Calculated properties

Calculations on a neutral missing O atom (next to 2 Hf) in barium hafnium vanadium oxide Ba3Hf2VO9 (space group #164) (30-atom simulation cell) with LDA yield a spin polarization ratio near the Fermi energy of 80.61 %, a total magnetic moment per cell of 3.574 Bohr magnetons and a highest spin magnetic moment among all atomic sites of 1.439 Bohr magnetons.
Calculations on the (110) surface of WPd4Au (space group Pmmm) (4.5 Å film) with r²SCAN yield a vacuum work function of 4.97 eV.
With HSE, we obtain for a slab model of the (11-20) surface of CoCuSn4 intermetallic (around 9 Å thick, {110} surface in the parent cubic setting, substitutional Al on the outermost Sn sites) a calculated bandgap energy of 0.00 eV.
With r²SCAN, we obtain for the (11-20) face of gallium aluminum arsenide GaAl2As3 (space group #156) (6.0 Å slab) a mean nearest-neighbor separation of 2.437 Å, a slab thickness between the outermost nuclei of 4.474 Å and a minimum interatomic distance of 2.419 Å.
Calculations on the cesium uranium silver selenide CsUAgSe3 (space group #63) with GGA-PBEsol yield a calculated bandgap energy of 0.00 eV.
With HSE06+D3(BJ), we obtain for the hafnium vanadium telluride Hf2VTe6 (space group #12) a magnetic moment per atom of 0.21 μ_B/atom.
Calculations on the (101) face of Ti4SiBi2 (space group #140) (11.1 Å slab) with HSEsol yield a calculated bandgap energy of 0.00 eV.
With GGA-PBEsol, we obtain for a neutral Ge self-interstitial in barium magnesium germanide BaMg4Ge3 (space group #123) (32-atom simulation cell) a N(E) within ~0.4 eV of EF of 0.237 states/eV per atom.
With r²SCAN, we obtain for USbSe (space group P4/nmm) a magnetic moment per atom of 0.93 μ_B/atom. Experimentally, it has a saturation moment per atom of 0.56 μB (5 K, spontaneous moment from easy-axis magnetisation).
With r²SCAN, we obtain for the (110) surface of Mg4ZrZn5 (space group P4/mmm) (9.1 Å film) a γ_surf of 0.99 J m-2.
With LDA, we obtain for Bi substituting for Pb in PbHg3Te4 (space group P-43m) (1 in 4) (remark: doubtful) a substitution energy E_sub of 0.50 eV.
With r2SCAN+rVV10, we obtain for Sn2HfF8 (space group C2/m) (remark: doubtful) an average electron effective mass of 1.04 m_0.
With r2SCAN+D3(BJ), we obtain for InTe (space group C2/m) a B0 of 22 GPa. Experimentally, InTe (I4/mcm) has a bulk modulus of 28.7 GPa (high-pressure diffraction).
Calculations on the (110) surface of HfFePtAl (space group F-43m) (10.9 Å film) with r²SCAN yield a vacuum work function of 4.47 eV.
Calculations on the cesium rubidium thallium chloride CsRbTlCl5 (space group #44) with PET-MAD-S 1.6 (machine-learned potential) yield a ΔH_mix relative to Cs2TlCl5 (I4mm) and Rb2TlCl5 (I4mm) of 2.558 meV/atom.
With HISS+SOC, we obtain for As-site Bi in Ag3AsS4 (silver thioarsenate) (space group #31) (doped with 12.5% bismuth) a calculated maximum gap around the Fermi energy of 1.652 eV and a calculated occupied-unoccupied gap of 1.652 eV.